Computed values

At the DFT (r2SCAN) level, AgHg2InSe2S2 [Pc] shows a density of 6.499 g/cm³, a mean distance to the nearest neighbour of 2.543 Å, a lattice constant a of 7.280 Å, a lattice constant b of 8.537 Å, a lattice constant c of 8.546 Å and a β of the conventional cell of 125.5 °.
At the DFT-PBEsol level, NiK2Cl5 [No. 107] shows an elastic constant C44 of 5.70 GPa, a largest spin moment on one atom of 0.648 μB, a Poisson's ratio (Hill average) of 0.325, a longitudinal speed of sound in a polycrystal of 3.104 km/s, a transverse speed of sound in a polycrystal of 1.579 km/s and an elastic Debye temperature of 177.1 K.
At the B3PW91 level, Ga2Ru [No. 70] (ε_biax = +0.5% in the (001) plane) shows a calculated band gap of 1.01 eV. In the lab, unstrained Ga2Ru (Fddd) shows a band gap of 0.36 eV (polycrystal, 95% dense, Arrhenius fit of resistivity above 500 K).
At the PET-OMat-S (machine-learned potential) level, Mo3Ba2O8 [No. 12] (remark: without LO-TO splitting) shows a highest zone-center phonon frequency of 615 cm-1.
According to DFT-PBEsol, NiLa2Sb [No. 62] (under uniaxial strain of +1% in the [001] direction) has a density of states within about 0.4 eV of the Fermi level of 0.838 states/eV per atom, an energy relative to the unstrained cell of 0.385 meV/atom and a uniaxial stress, positive in tension of 0.477 GPa.
At the DFT-PBEsol level, ScHfNO2 [I212121] (+1% biaxial strain in the (001) plane) shows a calculated smallest direct gap of 2.464 eV.
At the DFT (LDA) level, SiN2 [Pa-3] (+2.4% uniaxial strain along [001], other dimensions held) (remark: doubtful) shows a mean electron effective mass of 0.65 m_e.
At the MACE-MPA-0 (machine-learned potential) level, Ti2ScPbBa2O9 [No. 164] shows a bulk modulus of 136 GPa.
At the HISS level, CuMo [No. 221] shows a calculated band gap of 0.00 eV.
According to SevenNet-0+D3(BJ) (machine-learned potential), Sr2Ca2SbBiO [No. 107] has a shear modulus (Hill average) of 19.13 GPa, a Young's modulus (Hill average) of 49.94 GPa, an elastic constant C11 of 69.60 GPa, an elastic constant C12 of 34.94 GPa, an elastic constant C13 of 28.55 GPa and an elastic constant C33 of 62.58 GPa.
According to HSE03, HfTiZr4Si4 [P4/m] (+2% biaxial strain in the (001) plane, other dimensions held) has a calculated band gap of 0.00 eV.
At the DFT (r2SCAN) level, In4CuPd3La2 [No. 115] shows a density of states within about 0.2 eV of the Fermi level of 0.645 states/eV per atom.
At the DFT (r2SCAN) level, SnInNb4C2 [No. 187] shows a density of 8.236 g/cm³, a mean distance to the nearest neighbour of 2.397 Å, a lattice constant a of 3.220 Å, a lattice constant c of 14.13 Å and a mean distance from the Nb site to its 3 nearest neighbours of 2.196 Å.
At the PET-OMat-S (machine-learned potential) level, ordered Ag4Al1.5Ga1.5 [No. 6] (29% unlike-species pairs, Pm ordering) shows a formation energy of -0.03 eV/atom.
According to rVV10, TiBrI2 [No. 40] (uniaxially strained by +3% along [010], zero transverse strain) has a calculated band gap of 0.00 eV.
According to hybrid DFT (HSE06), HfTi2V2N5 [R3m] has a density of states within about 0.2 eV of the Fermi level of 0.379 states/eV per atom.
According to r2SCAN+D3(BJ), t-Se (remark: doubtful: it relaxed to a cell whose proportions differ from the given one's by over 8%) has a mean electron effective mass of 0.22 m_e.
According to DFT-PBEsol, Mo5Ti3 [No. 55] has a density of states within about 0.4 eV of the Fermi level of 0.923 states/eV per atom and an energy relative to the Cmmm structure of 47.33 meV/atom.
According to DFT-PBEsol, NiPtBa2Se6 [No. 225] has a volume of 23.7 Å³/atom.
At the HISS level, C7H8N4Te [No. 4] (ε_biax = -3% in the (010) plane) (remark: doubtful) shows a hole mass (harmonic mean over directions) of 6.674 m_e.
According to DFT (r2SCAN), GaZr2B [No. 166] (ε_biax = +1% in the (11-20) plane) has a lattice constant c of 20.57 Å, a density of 6.082 g/cm³, a mean distance to the nearest neighbour of 2.527 Å, a shortest distance from Zr to its first shell of neighbours of 2.404 Å, a longest distance from Zr to its first shell of neighbours of 2.426 Å and a strain normal to the (11-20) plane of -0.647 %.
According to hybrid DFT (HSE06), PbS [No. 186] (ε_biax = +2% in the (0001) plane) has a calculated band gap of 0.70 eV. In experiments on unstrained PbS (NaCl type, Fm-3m), the band gap is 0.42 eV.
According to LAK, ReCrO6 [No. 123] has a volume of 12.8 Å³/atom.
According to DFT (r2SCAN), SiS2-type BeBr2 has a mean electron effective mass of 0.55 m_e.